Crystal; Symmetry; Case; Method; Remark; Result; measured
CsAu; Pm-3m; -1.5% uniaxial strain along [111]; DFT (LDA); doubtful; εs 10.0; -
FePt2Li; P4/mmm; -; DFT-PBEsol; not the ground state; "theoretical density 14.21 g/cc; mean NN distance 2.605 Å; a-axis lattice constant 3.944 Å; unit-cell parameter c 3.404 Å; mean bond length between the Li site and its 12 nearest neighbours 2.666 Å"; -
AuInCr4S8; #216; ferromagnetic (001) planes stacked antiferromagnetically; DFT (LDA); -; net magnetic moment μ 0.00 μB/atom; -
Bi2TiAlO6; P4/mmm; -; revTPSS; -; theoretical bandgap energy 0.00 eV; -
PbAlS2F; #123; shear strain of +6.75% between the [001] and [100] directions; rSCAN; -; "strain energy 14.05 meV per atom; shear stress 3.829 GPa"; -
WMo3Se2Te6; #156; (0001) in-plane biaxial strain of +3%; HSE06@PBE; -; theoretical bandgap energy 0.70 eV; -
Pt4AlTlP3I3; #156; ε_[0001] = -1.5%, uniaxial; DFT-PBEsol; -; "electronic DOS in a window of about ±0.4 eV centered on the Fermi energy 0.421 states/eV per atom; strain energy 0.443 meV per atom; applied uniaxial stress (σ > 0 for tension) -0.557 GPa"; -
Hf2TaNbC4; #12; (001) in-plane biaxial strain of -0.5%; BLYP; -; electronic DOS in a window of about ±0.2 eV centered on the Fermi energy 0.301 states/eV per atom; -
TaNbS5; Pmm2; -; DFT-PBE; -; harmonic average of the effective mass of holes over crystal directions 1.730 m_e; -
Cd2SeTe; #156; -; DFT (r2SCAN); -; energy relative to the R-3m phase -136.8 meV per atom; -
AlBN2; #156; -; hybrid DFT (HSE06); -; theoretical bandgap energy 3.19 eV; -
Ti2Si3C5; P3m1; -; DFT (r2SCAN); -; volume per atom 11.4 Å3/atom; -
Pb2SeSO6; #6; -; DFT (r2SCAN); -; theoretical bandgap energy 3.46 eV; -
SnSi7; #146; -; DFT-PBE; -; volume per atom 19.9 Å3/atom; -
TaW3; #65; -; PET-OMAD-S (machine-learned potential); -; volume per atom 16.1 Å3/atom; -
B1 lead monoselenide; -; (001) in-plane biaxial strain of -2%; revTPSS; -; minimum optical phonon frequency ω_min at the Γ point (imaginary modes negative) 52.59 cm^-1; -
BaAs2; P6/mmm; on the lattice of BaSi2; DFT (LDA); -; electronic DOS in a window of about ±0.2 eV centered on the Fermi energy 0.303 states/eV per atom; -
lanthanum monoxide (LaO); #225; -; DFT (r2SCAN); -; "C44 53.34 GPa; Poisson's ratio (Hill) 0.284; longitudinal wave speed cL in a polycrystal 5.467 km/s; shear sound speed (polycrystalline) 3.003 km/s; Debye temperature from elastic wave velocities 387.6 K"; Debye temperature = 305 K (polycrystal, calorimetric, normal-state heat capacity)
Sc2InAlO6; #146; (0001) in-plane biaxial strain of -2%; DFT-PBE; -; "harmonic average of the effective mass of holes over crystal directions 1.469 m_e; strain energy 11.37 meV per atom; mean in-plane stress σ∥ (positive = tensile) -7.902 GPa"; -
B6NP3Sb2; #156; -; DFT (r2SCAN); -; electronic DOS in a window of about ±0.4 eV centered on the Fermi energy 0.047 states/eV per atom; -
zinc-blende InSb; F-43m; +1.6% uniaxial strain along [111], other dimensions held; DFT (r2SCAN); -; theoretical bandgap energy 0.00 eV; unstrained InSb (zincblende, F-43m): band gap = 0.17 eV (300 K)
CuAgCl2; #115; -; GFN1-xTB (tight binding); doubtful: it relaxed to a cell whose proportions differ from the given one's by over 8%; volume per atom 23.8 Å3/atom; -
W3MoGe3Si5; #99; -; DFT-PBE; -; electronic DOS in a window of about ±0.4 eV centered on the Fermi energy 0.166 states/eV per atom; -
Ni2Pt2GeSi3; #6; ε_[010] = -0.8%, uniaxial; RPBE; doubtful: the k-mesh, or the interpolation on it, may be too coarse; electronic DOS in a window of about ±0.2 eV centered on the Fermi energy 0.306 states/eV per atom; -
Mo2O3Se3; #35; under 4 GPa pressure; r²SCAN+rVV10; -; theoretical bandgap energy 0.00 eV; -
LiMg6InO8; #123; (110) in-plane biaxial strain of +0.75%; DFT-PBE; -; "strain energy 0.983 meV per atom; mean in-plane stress σ∥ (positive = tensile) 2.352 GPa"; -
Sn2GeSi; #115; (001) in-plane biaxial strain of -0.5%; PBE+D3(BJ); -; minimum optical phonon frequency ω_min at the Γ point (imaginary modes negative) 52.43 cm^-1; -
AlB3P4; #44; -; PBE+D3(BJ); -; "theoretical density 2.247 g/cc; mean NN distance 1.911 Å; a-axis lattice constant 3.339 Å; b 13.56 Å; unit-cell parameter c 5.984 Å; P-site bond distance averaged over the first neighbor shell 1.913 Å"; -
CdZnO2; #160; -; DFT (LDA); -; minimum optical phonon frequency ω_min at the Γ point (imaginary modes negative) 55.66 cm^-1; -
ZnSnPAs; #24; -; MACE-MPA-0+D3(BJ) (machine-learned potential); without LO-TO splitting; maximum zone-center phonon frequency (no LO-TO splitting) 324 cm^-1; -
KNbO2S; #99; -; DFT-PBE; -; theoretical lowest direct bandgap 1.708 eV; -
YPbNI2; #187; -; rVV10; -; ΔHf -0.84 eV per atom; -